Calculated properties

At the hybrid DFT (HSE06) level, the (10$\bar{1}$1) surface of Ag$_2$Cr$_2$TiSe$_6$ [P$\bar{3}$1m, trigonal] (8.3 Å slab) shows a max. atomic spin moment m$_s$ of 3.057 Bohr magnetons. According to PBEsol+DMFT, the (100) surface of LaFe$_2$AlO$_6$ [Imm2, orthorhombic] (8.4 Å slab) has a largest screened d-shell local moment in the paramagnetic phase of 4.699 Bohr magnetons and a maximum instantaneous local moment of a d shell of 4.727 Bohr magnetons. According to hybrid DFT (HSE06), Se$_{\mathrm{S}}$ in MgCd$_5$STe$_5$ [P3m1, trigonal] (on 1 of 4 sublattice sites) has a calculated widest band gap in the vicinity of the Fermi level of 1.587 eV and a calculated energy separation between the highest filled and lowest empty states of 1.587 eV. In experiments on undoped YTaO4 (P2/c), the band gap is 5.1 eV (powder, absorption edge and luminescence excitation). At the hybrid DFT (HSE06) level, Ca substituting for Y in M'-YTaO4 [P2/c] (1 in 4) shows a calculated widest band gap in the vicinity of the Fermi level of 5.201 eV, a calculated energy separation between the highest filled and lowest empty states of 0.000 eV, a total spin magnetic moment of the cell of 1 Bohr magnetons and a max. atomic spin moment m$_s$ of 0.125 Bohr magnetons.